SnRaLiNaSe4 in I-4 (uniaxial strain ∥ [001]: +2.4%) was studied in PBEsol, where its strain energy Es equals 1.477 meV atom⁻¹ and its uniaxial normal stress (compression negative) equals 0.677 GPa.
Hg5PbS2Te4 in P3m1 (in the unit cell of CdHg5S2Te4) was studied in PBEsol, where its calculated energy band gap equals 0.0 eV.
CaCuPtSi2 in I-4m2 was studied in PET-OMAD-S (machine-learned potential), where its atomic volume equals 16 Å^3/atom.
PdTiBa2O6 in Fm-3m was studied in PET-OMat-S+D3(BJ) (machine-learned potential), where its G_Hill equals 88.94 GPa, its Hill-averaged Young's modulus equals 222.6 GPa, its second-order elastic constant C11 equals 254.2 GPa, its second-order elastic constant C12 equals 96.78 GPa, its second-order elastic constant C44 equals 96.49 GPa and its isotropic Poisson ratio (VRH) equals 0.251.
antiperovskite InSc3N in Pm-3m (uniaxial strain ∥ [110]: -2.4%) was studied in r2SCAN, where its atomic volume equals 17 Å^3/atom. Experimentally, unstrained InSc3N (Pm-3m) has a volume of 17.60 Å³/atom (diffraction).
Within HSE06+D3(BJ), BiSbS3 in Pmn21 is found to have a calculated energy band gap of 1.8 eV.
RuRb4O4 in C2/m was studied in r2SCAN, where its formation energy per atom equals -1.4 eV per atom.
SnPb3SSe3 in Cm was studied in optB86b-vdW, where its calculated lowest direct bandgap equals 0.375 eV.